Computed values

With HSE06+D3(BJ), we obtain for hafnium telluride (HfTe₃) [P2₁/m, #11] an average DOS within approximately ±0.4 eV of the Fermi level of 0.243 states/eV per atom. With PBEsol+SOC, we obtain for manganese telluride (MnTe₅) [P2/m, #10] an average DOS within approximately ±0.4 eV of the Fermi level of 0.471 states/eV per atom, a largest on-site spin moment of 3.685 Bohr magnetons and a maximum absolute m_orb over all atomic sites of 0.074 Bohr magnetons. With r2SCAN-L, we obtain for D022 TaAl₃ an average DOS within approximately ±0.4 eV of the Fermi level of 0.177 states/eV per atom. Calculations on yttrium manganese silicide (YMn₂Si₂) [Fmmm, #69] with AM05 yield an average DOS within approximately ±0.4 eV of the Fermi level of 0.653 states/eV per atom, a spin polarization near the Fermi level of -9.57 % and a largest on-site spin moment of 1.935 Bohr magnetons. In experiments on YMn2Si2 (I4/mmm), the ordered moment is 2.4 μB (for Mn, 80 K, neutron powder diffraction). Calculations on barium cobalt nickel germanide (Ba₆CoNi₂Ge₃) [Cm, #8] with BEEF-vdW yield an average DOS within approximately ±0.4 eV of the Fermi level of 0.906 states/eV per atom and a spin polarization near the Fermi level of -14.52 %. Calculations on intermetallic TiIrRhPt [Pmmm, #47] with hybrid DFT (HSE06) yield an average DOS within approximately ±0.4 eV of the Fermi level of 0.334 states/eV per atom, a max. Γ phonon freq. (computed cell) of 260.3 cm⁻¹ and a mixing enthalpy with respect to P4/mmm TiIrPt₂ and P4/mmm TiIrRh₂ of -54.76 meV atom⁻¹. Calculations on La3Fe2Au2 [C2/m] with DFT (r2SCAN) (remark: doubtful: a missing or small moment may come from starting with too little spin, or none) yield an average DOS within approximately ±0.4 eV of the Fermi level of 0.896 states/eV per atom. With DFT (r2SCAN), we obtain for Sc2MnFeAu8 [I4/mmm] an average DOS within approximately ±0.4 eV of the Fermi level of 0.396 states/eV per atom, a spin polarization near the Fermi level of -13.93 % and a largest on-site spin moment of 4.347 Bohr magnetons.